TbRu2Ge2 (I4/mmm): theory against experiment

### Volume
| source | value | notes |
|---|---|---|
| r²SCAN | 17.64 Å³/atom | calculated |
| GGA-PBE | 18 Å³/atom | calculated |
| lab | 17.55 Å³/atom | diffraction |